Calculated properties

KBaF₃ (space group Pm-3m) was studied in PBEsol, where its calculated electronic band gap equals 4.41 eV.

Sc2VN3 (space group P-3m1) (+3.6% uniaxial strain along [11-20]) was studied in LDA, where its calculated electronic band gap equals 0.00 eV.

Within LDA, K3MoF6 (space group Fm-3m) (at 15 GPa) is found to have a calculated electronic band gap of 1.34 eV.

Ru<sub>4</sub>IrCu<sub>3</sub>Al<sub>6</sub> (space group Amm2) (+0.5% (001) biaxial strain) was studied in r2SCAN, where its calculated electronic band gap equals 0.00 eV.

LiBaB3S6 (space group Cc) (+3% biaxial strain in the (001) plane) was studied in PBE, where its calculated electronic band gap equals 2.81 eV.

CsNa<sub>3</sub>S<sub>2</sub> (space group C2/m) (lattice fixed to that of CsAg<sub>3</sub>S<sub>2</sub>) was studied in PBE+D4, where its calculated electronic band gap equals 2.13 eV.

Mg<sub>3</sub>CdZn<sub>4</sub>O<sub>8</sub> (space group Pm) (+1.2% (001) biaxial strain) was studied in r2SCAN, where its calculated electronic band gap equals 1.88 eV.

InGaAl2NAs3 (space group Amm2) was studied in PW91, where its calculated electronic band gap equals 0.00 eV.

wurtzite LiBr (uniaxial strain ε = -4.5% along [1-100]) was studied in r2SCAN, where its calculated electronic band gap equals 5.54 eV. Experiment gives unstrained LiBr (Fm-3m) a band gap of 7.6 eV.

Within PBE+D3(BJ), TiSn<sub>2</sub>PtS<sub>8</sub> (space group P2/m) is found to have a calculated electronic band gap of 0.00 eV.

CdHgSe<sub>2</sub> (space group P3m1) (-1.5% (11-20) biaxial strain) was studied in PBE+D3, where its calculated electronic band gap equals 0.00 eV.

4H-SiC (space group P6<sub>3</sub>mc) (+3% (0001) biaxial strain) was studied in GW (G0W0@PBEsol), where its calculated electronic band gap equals 2.80 eV. As measured, unstrained SiC (4H, P63mc) has a band gap of 3.26 eV (indirect).

Within HSE06@PBE, HfZr<sub>3</sub>O<sub>8</sub> (space group Amm2) (+1% equibiaxial strain in (010), other strain components zero) is found to have a calculated electronic band gap of 6.14 eV.

Within GW (G0W0@PBE), CdZn<sub>3</sub>SSe<sub>3</sub> (space group R3m) is found to have a calculated electronic band gap of 2.18 eV.

orthorhombic BaCl<sub>2</sub> was studied in PBE, where its calculated electronic band gap equals 5.05 eV.

Ge<sub>2</sub>SiN<sub>4</sub> (space group P2<sub>1</sub>/m) (+2% (001) biaxial strain) was studied in HSE06@PBE, where its calculated electronic band gap equals 4.29 eV.

Within LAK, Fe<sub>2</sub>CoNi (space group Pmmm) (uniaxial strain ε = -0.5% along [010]) is found to have a calculated electronic band gap of 0.00 eV.

tetragonal CsAuCl<sub>3</sub> perovskite (space group I4/mmm) (+2.4% uniaxial deformation along [001], cell otherwise fixed) was studied in GLLB-SC, where its calculated electronic band gap equals 1.08 eV.

Within PBEsol, W<sub>3</sub>MoSi<sub>8</sub> (space group C2/m) (+3% (001) biaxial strain) is found to have a calculated electronic band gap of 0.00 eV.

Within HSE06, WMoO<sub>6</sub> (space group Amm2) (strained +3.38% in shear between [010] and [001]) is found to have a calculated electronic band gap of 2.41 eV.

BaSrAs4O12 (space group P2/m) (on the lattice of BaSrSb4O12) was studied in PBE, where its calculated electronic band gap equals 1.41 eV.

MnCoPt<sub>6</sub> (space group P4mm) (uniaxial strain ε = +1% along [100]) was studied in PBEsol, where its calculated electronic band gap equals 0.00 eV.

Within GW (G0W0@PBEsol), Sn<sub>4</sub>S<sub>2</sub>SeTe (space group Pm) (+1% (100) biaxial strain) is found to have a calculated electronic band gap of 0.74 eV.

Ge<sub>2</sub>Y<sub>2</sub>Te<sub>5</sub> (space group P-3m1) was studied in GLLB-SC, where its calculated electronic band gap equals 1.53 eV.

Mg<sub>2</sub>SnSiN<sub>4</sub> (space group I-4) (+1.6% uniaxial deformation along [001], cell otherwise fixed) was studied in HSE06@PBE, where its calculated electronic band gap equals 3.12 eV.

ZrSiC2 (space group R3m) was studied in PBEsol, where its calculated electronic band gap equals 0.94 eV.

Within GLLB-SC, a 2D sheet of ZrSnS<sub>4</sub> (uniaxial strain ε<sub>yy</sub> = +0.8%, y in-plane and ⊥ shortest lattice vector) is found to have a calculated electronic band gap of 1.24 eV.

Within PBEsol, ZrP2 (space group Pnma) (-1% uniaxial strain along [010]) is found to have a calculated electronic band gap of 0.00 eV.

Cd<sub>2</sub>Zn<sub>3</sub>Se<sub>2</sub>Te<sub>3</sub> (space group R3m) was studied in HSE06, where its calculated electronic band gap equals 1.03 eV.

CaZnO<sub>2</sub> (space group P3m1) (-2% (0001) biaxial strain) was studied in PBEsol, where its calculated electronic band gap equals 2.32 eV.

ScGaAl2N4 (space group Cm) was studied in HSE06, where its calculated electronic band gap equals 4.17 eV.

Within LDA, Al<sub>3</sub>PAs<sub>2</sub> (space group Imm2) (+2% uniaxial deformation along [010], cell otherwise fixed) is found to have a calculated electronic band gap of 1.33 eV.